First-principles data

crystal & symmetry & system & method & result & lab value \\
\hline
monoclinic Cu$_{2}$SiS$_{3}$ & - & - & HSE06 hybrid DFT & calculated smallest direct gap 2.517 eV; hole mass (harmonic mean over directions) 0.761 m_e & band gap 2.56 eV (powder) \\
orthorhombic Bi$_{2}$MgBa$_{2}$ & Cmc2$_{1}$ & - & HSE06 hybrid DFT & calculated smallest direct gap 0.917 eV & - \\
triclinic niobium(V) iodide (NbI$_{5}$) & P$\bar{1}$ & at 6 GPa & HSE06+D3(BJ) & calculated smallest direct gap 0.884 eV; hole mass (harmonic mean over directions) 0.347 m_e & - \\
orthorhombic carbon dioxide (CO$_{2}$) & Pbcn & at 1.5 GPa & vdW-DF3-opt2 & calculated smallest direct gap 6.463 eV & - \\
chalcopyrite CuGaTe2 & I-42d & +1.5% uniaxial strain along [100] & PBE0 & calculated smallest direct gap 1.877 eV & CuGaTe2 (I-42d): band gap 1.24 eV (300 K, p-type) \\
rhombohedral titanium nitride bromide (TiNBr) & R$\bar{3}$m & +1.5% biaxial strain in the (0001) plane, other dimensions held & HSE12 & calculated smallest direct gap 2.762 eV & - \\
4H-carborundum & - & +2.4% shear strain between [1-100] and [0001] & r2SCAN meta-GGA & calculated smallest direct gap 3.755 eV & unstrained SiC (3C, F-43m): smallest direct gap 5.8 eV (X5v-X1c critical point transition, assigned with band calculation, reflectivity) \\
tetragonal GaCuMg$_{2}$Se$_{4}$ & I$\bar{4}$ & at 4 GPa & MS-B86bl & calculated smallest direct gap 1.543 eV & - \\
monoclinic TiNaSe$_{4}$ & P2$_{1}$/c & +3% biaxial strain in the (010) plane, other dimensions held & HSE06 hybrid DFT & calculated smallest direct gap 1.903 eV; energy relative to the unstrained cell 8.101 meV/atom; mean in-plane stress, positive in tension 1.592 GPa & - \\
monoclinic C$_{2}$H$_{2}$N$_{6}$O$_{4}$ & P2$_{1}$/c & at 2 GPa & PBEsol+D3(BJ) & calculated smallest direct gap 2.964 eV & - \\
monoclinic HgAg$_{4}$Ge$_{2}$O$_{7}$ & Cc & - & HSE06 hybrid DFT & calculated smallest direct gap 1.135 eV & - \\
Cd3Hg2S5 & Imm2 & - & HSE06 hybrid DFT & calculated smallest direct gap 1.304 eV & - \\
orthorhombic Cd$_{3}$PbSeTe$_{3}$ & Pmm2 & +1% biaxial strain in the (001) plane, other dimensions held & HSE06 hybrid DFT & calculated smallest direct gap 2.179 eV; energy relative to the unstrained cell 1.370 meV/atom; mean in-plane stress, positive in tension 0.744 GPa & - \\
hexagonal delafossite CuYO$_{2}$ & - & -1.2% biaxial strain in the (10-10) plane & GW (G₀W₀@HSE06) & calculated smallest direct gap 4.204 eV & - \\
monoclinic WSSe & Pm & +2.25% uniaxial strain along [001], other dimensions held & rev-vdW-DF2 & calculated smallest direct gap 1.211 eV & WSSe (alloy, P63/mmc): optical gap 1.77 eV (1 layer, micro-photoluminescence peak) \\
monoclinic C$_{10}$H$_{6}$Ga$_{2}$F$_{4}$N$_{4}$ & C2/m & -1.5% uniaxial strain along [001] & rVV10 & calculated smallest direct gap 3.635 eV & - \\